First-principles data

Q: What does r²SCAN give for NbMoB$_2$ (niobium molybdenum boride) (Amm2)?
A: The formation enthalpy is -0.7 eV/atom.

Task: estimate the optB88-vdW result for YGa intermetallic (Cmcm).
Answer: electronic density of states near the Fermi level (within about 0.2 eV) 0.855 states/eV per atom and mean carrier speed at the Fermi energy 2.963 10⁵ m/s

Task: estimate the HSE06 result for silicon disulfide (I$\bar{4}$2d) (P = 6 GPa).
Answer: theoretical energy gap 3.4 eV

Task: estimate the HSE06 result for BaBi$_2$ intermetallic (C2/m).
Answer: energy difference ΔE with respect to the P21/m phase 83.56 meV per atom

Task: estimate the SOGGA result for Ag$_2$Ce$_2$O$_2$STe (Imma).
Answer: theoretical energy gap 0.0 eV

Q: What does PBEsol give for Fr$_3$HI$_2$ (P$\bar{3}$m1)?
A: The low-frequency dielectric constant is 8.

Task: estimate the TM result for LaCoPb (P4/nmm).
Answer: net magnetic moment μ 0.5 μ_B/atom

Task: estimate the rMS-RPBEl result for C$_5$MoSi$_2$Ta$_2$ (P3m1) (ordered P3m1 structure with 36% unlike-atom pairs) (remark: doubtful: it includes the strain energy of another functional's geometry).
Answer: formation enthalpy 0.2 eV/atom

Q: What does HSE06 give for BGa$_4$P$_5$ (R3m)?
A: The theoretical energy gap is 1.4 eV.

Task: estimate the r²SCAN result for Ca$_3$PbSe$_4$ (calcium lead selenide) (P4/mmm).
Answer: m$_e$* 0.18 m_e

Q: What does BLYP give for Cs$_2$InH$_5$ (cesium indium hydride) (P4/mmm) (+2% uniaxial deformation along [110])?
A: The m$_h$* (harmonic average over directions) is 0.872 m_e.

In the lab, Li2O (Fm-3m) shows a volume of 8.22 Å³/atom (diffraction).
Task: estimate the PBEsol result for anticotunnite lithia.
Answer: average volume per atom 8 A^3/atom

Q: What does rev-vdW-DF2 give for Bi$_2$Sb$_4$SeTe$_8$ (Cm) ((001) in-plane biaxial strain of +2.4%)?
A: The E$_{strained}$ − E$_{unstrained}$ is 7.099 meV per atom and the avg. in-plane stress (+ = tension) is 1.399 GPa.

Q: What does LDA give for Hf$_2$NiSi$_2$ (hafnium nickel silicide) (C2/m) ((001) in-plane biaxial strain of +1.2%)?
A: The electronic density of states near the Fermi level (within about 0.2 eV) is 0.525 states/eV per atom.

Task: estimate the PBEsol result for Ca$_2$PbBiO$_6$ (calcium lead bismuth oxide) (R3).
Answer: electronic density of states near the Fermi level (within about 0.2 eV) 0.217 states/eV per atom

Task: estimate the PBEsol result for Ta$_{10}$Nb$_3$ intermetallic (P$\bar{1}$).
Answer: average volume per atom 18 A^3/atom

Q: What does r2SCAN0 give for Cs$_2$TlCl$_5$ (cesium thallium chloride) (I4mm) (+1.5% uniaxial deformation along [110])?
A: The theoretical energy gap is 4.5 eV.

Q: What does SevenNet-l3i5 (machine-learned potential) give for Ba$_3$Ga$_4$Si$_2$ (barium gallium silicide) (C2/m)?
A: The modulus of rigidity (Hill average) is 17.86 GPa, the Young's modulus E in the Hill approximation is 46.66 GPa, the Poisson's ratio (Voigt–Reuss–Hill average) is 0.306, the aggregate compressional wave velocity V$_P$ is 3.610 km s⁻¹, the transverse acoustic velocity v$_T$ in polycrystalline form is 1.908 km s⁻¹ and the Debye temperature from elastic constants is 208.9 K.

When unstrained K2PtBr6 (Fm-3m) is measured, the density is 4.54 g/cm³.
Q: What does PBEsol give for K2PtBr6 (P4/mnc) (+0.75% biaxial strain in the (001) plane)?
A: The unit cell dimension a is 7.102 Å, the lattice constant c is 10.66 Å, the D$_{calc}$ is 4.651 g/cm3, the mean NN distance is 2.679 Å, the shortest Br–X distance (X in the first shell) is 2.473 Å and the d$_{max}$ from Br to its first coordination shell is 2.475 Å.

As measured, CaPd5 (P6/mmm) has a volume of 16.15 Å³/atom (diffraction).
Task: estimate the PBEsol result for CaPd$_5$ intermetallic (F$\bar{4}$3m).
Answer: average volume per atom 17 A^3/atom

Task: estimate the r²SCAN result for Ge4Si5C3 (P3m1) (+1.6% biaxial strain in the (0001) plane).
Answer: average volume per atom 16 A^3/atom

Task: estimate the HSE06+D3 result for C$_{20}$H$_{16}$Br$_2$ (P$\bar{1}$) (P = 3 GPa).
Answer: unit cell dimension a 3.993 Å, unit-cell edge length b 7.210 Å, lattice constant c 12.15 Å, D$_{calc}$ 2.022 g/cm3, mean NN distance 1.176 Å and shortest H–X distance (X in the first shell) 1.079 Å

Experimentally, unstrained Ni3In (P63/mmc) has a band gap of 0 eV (a metal, no gap).
Q: What does HSEsol give for Ni$_3$In intermetallic (P6$_3$/mmc) (-0.8% uniaxial deformation along [0001])?
A: The theoretical energy gap is 0.0 eV.

Q: What does PBEsol give for Hf$_3$Ga$_2$ intermetallic (P4/mbm)?
A: The formation enthalpy is -0.5 eV/atom.

Q: What does LAK give for Sn2C5Si (Pmm2)?
A: The theoretical energy gap is 0.0 eV.

Task: estimate the r²SCAN result for CsRbNiCl$_5$ (cesium rubidium nickel chloride) (Imm2).
Answer: average volume per atom 31 A^3/atom

Task: estimate the SCAN result for MgCdSe$_2$ (magnesium cadmium selenide) (I$\bar{4}$2d) (remark: doubtful: it includes the strain energy of another functional's geometry).
Answer: formation enthalpy -1.1 eV/atom

Q: What does r2SCAN+rVV10 give for NbAu intermetallic (P4/mmm)?
A: The average volume per atom is 17 A^3/atom.

Task: estimate the optB88-vdW result for PTe (Cmcm) (remark: doubtful).
Answer: mean carrier speed at the Fermi energy 10.21 10⁵ m/s

Experimentally, Cu2HfTe3 (C2/m) has a volume of 24.42 Å³/atom (diffraction).
Q: What does r²SCAN give for Cu2HfTe3 (C2/m)?
A: The average volume per atom is 25 A^3/atom.

Task: estimate the vdW-DF result for Mn$_4$O$_9$P$_2$ (Pnma).
Answer: net magnetic moment μ 1.3 μ_B/atom

Q: What does r²SCAN give for Ag2HgSiSe2Te2 (Pm) (-1.2% uniaxial strain along [001])?
A: The average volume per atom is 28 A^3/atom.